beta-cristobalite silica (I-42d), at 8 GPa by DFT-r2SCAN (remark: doubtful) → c-axis lattice parameter 7.377 Å; vs experiment: SiO2 (β-cristobalite, I-42d) at ambient pressure: a = 5.07, c = 7.17 Å
3R-calcium disilicide, +1.2% axial strain in the [1-100] direction by DFT-PBEsol → c-axis lattice parameter 15.64 Å, ρ_calc 2.419 g/cm3, mean nearest-neighbour (NN) spacing 2.626 Å, distance from silicon to the closest atom in its first coordination shell 2.408 Å, distance from Si to its farthest first-shell neighbor 2.418 Å, mean transverse normal strain -0.264 %; vs experiment: unstrained CaSi2 (3-layer polytype, R-3m): a = 3.825, c = 15.882 Å (powder X-ray diffraction); unstrained CaSi2 (C12, R-3m): density = 2.5 g/cm³
AlBP2 (P-4m2), +1% uniaxial strain along [100] by DFT-PBEsol → c-axis lattice parameter 5.198 Å, ρ_calc 2.624 g/cm3, mean nearest-neighbour (NN) spacing 2.112 Å, distance from boron to the closest atom in its first coordination shell 2.042 Å, distance from B to its farthest first-shell neighbor 2.054 Å, mean transverse normal strain -0.173 %
tetragonal barium peroxide (I4/mmm) by DFT-PBEsol (remark: doubtful) → c-axis lattice parameter 6.753 Å; vs experiment: a = 3.807, c = 6.83 Å
AlB2N3 (I-4m2), -1% isotropic strain within the (100) plane by DFT-PBEsol → c-axis lattice parameter 11.80 Å, ρ_calc 3.504 g/cm3, mean nearest-neighbour (NN) spacing 1.634 Å, distance from boron to the closest atom in its first coordination shell 1.591 Å, distance from B to its farthest first-shell neighbor 1.615 Å, perpendicular strain ε⊥ along the (100) normal 0.338 %
potassium peroxide (P63/mmc) by DFT-PBEsol (remark: doubtful) → c-axis lattice parameter 8.852 Å
2H-silicon carbide, -0.75% isotropic strain within the (10-10) plane by DFT-PBEsol → c-axis lattice parameter 5.013 Å, ρ_calc 3.255 g/cm3, mean nearest-neighbour (NN) spacing 1.876 Å, distance from carbon to the closest atom in its first coordination shell 1.876 Å, distance from C to its farthest first-shell neighbor 1.887 Å, perpendicular strain ε⊥ along the (10-10) normal 0.254 %; vs experiment: unstrained SiC (2H (wurtzite), P63mc): a = 3.08, c = 5.05 Å; unstrained SiC (2H wurtzite, P63mc): density = 3.2 g/cm³ (single crystal, X-ray density, X-ray diffraction)
tetragonal lead titanate (P4mm), +1.6% isotropic strain within the (001) plane by DFT-PBEsol (remark: doubtful) → c-axis lattice parameter 4.085 Å, distance from Pb to its farthest first-shell neighbor 2.808 Å, perpendicular strain ε⊥ along the (001) normal -4.075 %; vs experiment: unstrained PbTiO3 (tetragonal perovskite, P4mm): a = 3.903, c = 4.152 Å
NaTaN2 (R-3m), -2.4% isotropic strain within the (11-20) plane by DFT-r2SCAN → c-axis lattice parameter 16.48 Å, ρ_calc 8.436 g/cm3, mean nearest-neighbour (NN) spacing 2.161 Å, distance from nitrogen to the closest atom in its first coordination shell 2.077 Å, distance from N to its farthest first-shell neighbor 2.105 Å, perpendicular strain ε⊥ along the (11-20) normal 0.764 %; vs experiment: unstrained NaTaN2 (R-3m): a = 3.139, c = 16.925 Å
ordered Sc0.5Al0.5N (P-4m2), -0.75% isotropic strain within the (100) plane by DFT-PBEsol → c-axis lattice parameter 4.614 Å, ρ_calc 3.404 g/cm3, mean nearest-neighbour (NN) spacing 1.959 Å, distance from aluminum to the closest atom in its first coordination shell 1.921 Å, distance from Al to its farthest first-shell neighbor 1.932 Å, perpendicular strain ε⊥ along the (100) normal 0.556 %
BaAu2 (P6/mmm), -1% isotropic strain within the (10-10) plane by DFT-PBEsol → c-axis lattice parameter 4.087 Å, ρ_calc 10.92 g/cm3, mean nearest-neighbour (NN) spacing 2.977 Å, distance from gold to the closest atom in its first coordination shell 2.758 Å, distance from Au to its farthest first-shell neighbor 2.761 Å, perpendicular strain ε⊥ along the (10-10) normal 1.075 %; vs experiment: unstrained BaAu2 (P6/mmm): a = 4.804, c = 4.119 Å (diffraction)